DFT results

D019 Co3Mo was studied in EAM (force field), where its volume per atom equals 12 Å³ per atom. In the lab, it shows a volume of 11.69 Å³/atom (diffraction).

Ca2SiO4 [P21/m] was studied in DFT-PBEsol, where its volume per atom equals 13 Å³ per atom. In experiments on Ca2SiO4 (P21/c), the volume is 12.38 Å³/atom (diffraction).

NbO4Zr [R-3m] was studied in DFT (r2SCAN), where its volume per atom equals 11 Å³ per atom.

Within DFT-PBEsol, Cd2CuGaSe4 [Pmn21] is found to have a volume per atom of 25 Å³ per atom.